CdS (R3m), under -0.75% of biaxial strain in the (111) plane | r²SCAN | calculated widest gap near the Fermi level: 1.529 eV | calculated gap between filled and empty levels: 1.529 eV; vs experiment: unstrained CdS (wurtzite, zincblende): band gap 2.42 eV (300 K, direct)
Ge$_{2}$SiN$_{4}$ (I$\bar{4}$2d), neutral Ge vacancy, 28-atom cell | HSE | calculated widest gap near the Fermi level: 1.677 eV | calculated gap between filled and empty levels: 1.378 eV | net spin moment of the cell: 4 μB | largest spin moment on one atom: 0.548 μB
Janus SnSSe (P3m1), under +0.75% of biaxial strain in the (0001) plane | HSE03 | calculated widest gap near the Fermi level: 1.278 eV | calculated gap between filled and empty levels: 1.278 eV; vs experiment: SnSSe (alloy, P-3m1): band gap 1.59 eV (nanostructure, diffuse reflectance)
Al$_{4}$PAs$_{2}$Sb (P$\bar{4}$2m), neutral As vacancy, 64-atom cell | r²SCAN | calculated widest gap near the Fermi level: 0.653 eV | calculated gap between filled and empty levels: 0.000 eV
ordered MoS$_{0.5}$Se$_{1.5}$ (P3m1) | HSE03 | calculated widest gap near the Fermi level: 1.010 eV | calculated gap between filled and empty levels: 1.010 eV
CdI2-type magnesium dibromide, S-on-Br substitution, under -0.5% of biaxial strain in the (0001) plane, 1 in 18 | PBE+D3(BJ) | calculated widest gap near the Fermi level: 3.612 eV | calculated gap between filled and empty levels: 0.657 eV; vs experiment: undoped MgBr2 (P-3m1): band gap 8.2 eV
ordered In$_{0.5}$Al$_{0.5}$As (P1), Si-on-In substitution (site 2 of 3), 1 in 6 | r²SCAN | calculated widest gap near the Fermi level: 1.031 eV | calculated gap between filled and empty levels: 0.000 eV
ordered Sb$_{2}$Se$_{0.5}$Te$_{2.5}$ (P1) | HSE06@PBE | calculated widest gap near the Fermi level: 0.584 eV | calculated gap between filled and empty levels: 0.584 eV
LaYNb$_{2}$O$_{8}$ (C2) | HSE06@PBE | calculated widest gap near the Fermi level: 5.537 eV | calculated gap between filled and empty levels: 5.537 eV
zirconium nickel stannide (ZrNiSn) (I$\bar{4}$m2), under -1% of biaxial strain in the (001) plane | GGA-PBEsol | calculated widest gap near the Fermi level: 0.495 eV | calculated gap between filled and empty levels: 0.495 eV; vs experiment: unstrained ZrNiSn (half-Heusler, F-43m): band gap 0.45 eV (single crystal, optical reflectivity with Kramers-Kronig analysis)
Ga$_{3}$Al$_{3}$P$_{2}$As$_{4}$ (P3m1) | WC | calculated widest gap near the Fermi level: 0.980 eV | calculated gap between filled and empty levels: 0.980 eV
MgCdSn$_{2}$O$_{6}$ (R3), neutral Mg-on-Cd antisite, 40-atom cell | HSE06@PBE | calculated widest gap near the Fermi level: 3.210 eV | calculated gap between filled and empty levels: 3.210 eV
In6Te3Se2S (P3m1) | r²SCAN+D3(BJ) | calculated widest gap near the Fermi level: 0.354 eV | calculated gap between filled and empty levels: 0.354 eV
α-quartz germanium(IV) oxide | HSE06@PBE | calculated widest gap near the Fermi level: 5.263 eV | calculated gap between filled and empty levels: 5.263 eV; vs experiment: band gap 6.6 eV (hexagonal, quartz type)
W$_{2}$Mo$_{2}$Se$_{7}$Te (Cm) | GFN1-xTB (tight binding) (remark: doubtful: it relaxed to a cell whose proportions differ from the given one's by over 8%) | calculated widest gap near the Fermi level: 1.025 eV | calculated gap between filled and empty levels: 1.025 eV
LiHS (Pmc21), P substituting for S (site 1 of 2), 1 in 8 | HSE06@PBE | calculated widest gap near the Fermi level: 2.164 eV | calculated gap between filled and empty levels: 1.556 eV | net spin moment of the cell: 1 μB | largest spin moment on one atom: 0.289 μB